When LiZrIrSi [F-43m] is calculated with HSEsol, the electron band mass is 0.43 m_0.
We ran MACE-MPA-0 (machine-learned potential) on tetragonal TlRbLi2Te2 [P4mm] and found that its frequency of the lowest Γ-point optical mode (negative values denote imaginary frequencies) is 33.57 1/cm.
When hexagonal Co4RuNi [P-6m2] is calculated with r2SCAN, the atomic volume is 11 Å³/atom.
When anticotunnite lithium oxide (under uniaxial strain of -1.5% in the [001] direction) is calculated with HSE06, the longest center-to-vertex distance in the O coordination polyhedron is 2.087 angstrom and the strain averaged over the two transverse directions is 0.246 %.
When VGe2 [P6222] (+2% biaxial strain in the (0001) plane, other dimensions held) is calculated with r2SCAN, the strain energy E_s is 10.99 meV atom⁻¹ and the average of the two in-plane principal stresses (tension taken as positive) is 6.138 GPa.
We ran HSE06 on La2ZrO2 [I4/mmm] and found that its calculated bandgap energy is 0.0 eV.
When trigonal HgCl2 (mercuric chloride) [P-3m1] is calculated with rVV10 (remark: doubtful: it includes the strain energy of another functional's geometry), the energy per atom referenced to the Pnma structure is 17.37 meV atom⁻¹.
When tetragonal WAg5Zn4 [P4/mmm] is calculated with PBEsol, the atomic volume is 15 Å³/atom.
When tetragonal AuCu2Li [I-4m2] (at the lattice parameters of AuCu2Mg) is calculated with r2SCAN, the average nearest-neighbor distance ⟨d_NN⟩ is 2.726 angstrom and the average distance from the Li site to its 12 nearest neighbors is 2.730 angstrom.
We ran PBEsol+U on rhombohedral LiFeSn2O6 [R3] (magnetic configuration: parallel) and found that its net magnetization is 0.5 μ_B/atom.
When C15 ZrFe2 [Fd-3m] is calculated with LDA, the net magnetization is 1.0 μ_B/atom. When ZrFe2 (Fd-3m) is measured, the saturation moment per atom is 1.07 μB (C15, 4.2 K).
When orthorhombic Fe6Mg2SnPb3 [Imm2] (at 9 GPa) is calculated with r2SCAN, the net magnetization is 1.1 μ_B/atom.
When Hf3NbN [Pm-3m] is calculated with PBEsol, the polycrystalline Poisson's ratio ν (Hill average) is 0.269, the aggregate compressional wave velocity V_P is 4.939 km s⁻¹, the transverse elastic wave velocity in the polycrystal is 2.775 km s⁻¹ and the Debye temperature Θ_D from the average sound velocity is 357.0 K.
When TiReS4 [P-3m1] (at 1 GPa) is calculated with HSE06, the calculated bandgap energy is 0.0 eV.
When beta′-molybdenum trioxide [P21/c] is calculated with HSE12, the calculated lowest direct band-gap energy E_dir is 3.140 eV. As measured, MoO3 (orthorhombic alpha-MoO3, Pnma) has a smallest direct gap of 3.2 eV (nanostructure, diffuse reflectance spectroscopy).
When orthorhombic Cu3BiO6 [Cmmm] is calculated with SevenNet-l3i5 (machine-learned potential), the frequency of the lowest Γ-point optical mode (negative values denote imaginary frequencies) is -169.4 1/cm.
When Cr4Al11 [P-1] (at 12 GPa) is calculated with PBEsol (remark: doubtful: the cells may differ in a second way, such as a distortion that only some of them made, so their differences needn't come from the stated change), the atomic volume is 13 Å³/atom.
We ran PBEsol on orthorhombic Ta2MoO8 [Cmm2] and found that its electron band mass is 0.64 m_0.
When hexagonal Ti3Ru2Mg3 [P-62m] is calculated with r2SCAN, the atomic volume is 17 Å³/atom.
When orthorhombic lanthanum titanium trioxide [Pnma] (shear strain of +6.75% between the [010] and [001] directions) is calculated with MS-PBEl, the density of electronic states g(E) within roughly 0.4 eV on either side of the Fermi level is 0.453 states/eV per atom.
We ran rVV10 on rhombohedral CoSnBi [R-3m] and found that its formation energy from the elements is 0.1 eV/atom.
We ran LDA on monoclinic CH3Cl [P21/c] and found that its calculated bandgap energy is 5.0 eV.
We ran vdW-DF3-opt1 on hexagonal CrN2 (chromium dinitride) [P-6m2] and found that its C33 is 1199 GPa, its C44 is 255.5 GPa, its polycrystalline Poisson's ratio ν (Hill average) is 0.207, its aggregate compressional wave velocity V_P is 10.90 km s⁻¹, its transverse elastic wave velocity in the polycrystal is 6.621 km s⁻¹ and its Debye temperature Θ_D from the average sound velocity is 1100 K.
When Nb3Mo13 [Amm2] (-1.6% biaxial strain in the (001) plane) is calculated with PBEsol, the atomic volume is 15 Å³/atom.